DFT results

- Pb3GaPO7 (P63mc): PBE0@PBE calculated band gap 4.5 eV
- nickel (Fm-3m): AM05 volume 10 Å³ per atom [expt.: volume 10.94 Å³/atom (293 K, diffraction)]
- fluorite-type PtIn2: DFT (PBE) lattice constant a 6.477 Å, density 10.38 g/cm³, mean distance to the nearest neighbour 2.805 Å [expt.: a = 6.36 Å (CaF2 type), density 10.94 g/cm³ (damiaoite, given as specific gravity)]
- ordered W0.5Mo0.5O3 (P4/mmm): DFT (PBEsol) (remark: doubtful) density of states within about 0.2 eV of the Fermi level 0.081 states/eV per atom
- CdZn3Se3Te (Pmm2), strained +3.6% in shear between [010] and [100]: PBE0@PBE calculated smallest direct gap 2.282 eV
- PtZrSSe3, sheet, -0.75% biaxial strain in its plane: DFT (PBE) (remark: doubtful) ionization potential 5.4 eV
- ordered Hf0.25Zr0.75O2 (Amm2), -1% (010) biaxial strain: DFT (PBEsol) mean electron effective mass 0.77 electron masses
- Al2PAs (P3m1), +1.2% shear strain between [0001] and [1-100]: DFT (PBEsol) hole mass (harmonic mean over directions) 0.348 m_e, energy relative to the unstrained cell 0.324 meV/atom, shear stress 0.399 GPa
- AlBN2 (P-6m2): PBE0 calculated band gap 4.2 eV
- TiNb4CN4 (C2/m), +3% uniaxial strain along [100]: DFT (r2SCAN) longest distance from N to its first shell of neighbours 2.279 Å, mean transverse strain -0.941 %
- ordered AlAs0.5Sb0.5 (Pmn21), -4.5% axial strain in the [010] direction: DFT (PBEsol) (remark: doubtful) hole mass (harmonic mean over directions) 0.302 m_e
- BaAl2SnO6 (I-42m): DFT (PBEsol) volume 11 Å³ per atom
- LiAg3Cl4 (C2/m), +1.5% biaxial strain in the (001) plane: HSE06@PBE calculated smallest direct gap 2.876 eV
- cuprostibite (dicopper antimonide): vdW-DF2 volume 19 Å³ per atom [expt.: volume 16.28 Å³/atom (diffraction)]
- Ga2Al2AsSb3 (R3m), -2.25% axial strain in the [0001] direction: mBJ mean electron effective mass 0.23 electron masses
- SrPbHf2O6 (Fm-3m): DFT (PBE) (remark: doubtful: it includes the strain energy of another functional's geometry) formation energy -2.9 eV per atom